Computed values

Nb8Ir in I4/mmm by DFT (r2SCAN) -> volume 17 Å³/atom
NiPd6Pt2 in C2/m, #12 by DFT (r2SCAN) -> volume 15 Å³/atom
RhTaTiW in F-43m, #216 by DFT (r2SCAN) -> volume 16 Å³/atom
La2Pd5Zn in I4mm by DFT (r2SCAN) -> volume 20 Å³/atom
ordered Rb0.5Li0.5LaS2 in Cmcm, #63 by r2SCAN+rVV10 -> volume 27 Å³/atom
KO5Sr2U in Immm, #71 by r2SCAN+U -> volume 18 Å³/atom
In3RbS5 in P2/m, #10 by r2SCAN+rVV10 -> volume 25 Å³/atom
As4Ba4Ti in P42/nmc, #137 by r2SCAN+rVV10 -> volume 34 Å³/atom; vs measured: As4Ba4Ti (P-43n): volume = 33.94 Å³/atom (diffraction)
SrLaRh4 in F-43m by DFT (r2SCAN) -> volume 19 Å³/atom
GePt5Y in P4/mmm, #123 by DFT (r2SCAN) -> volume 17 Å³/atom
MoRu3V12 in P4/mmm, #123 by DFT (r2SCAN) -> volume 13 Å³/atom
As4Mg3Ni7 in C2/m, #12 by DFT (r2SCAN) -> volume 14 Å³/atom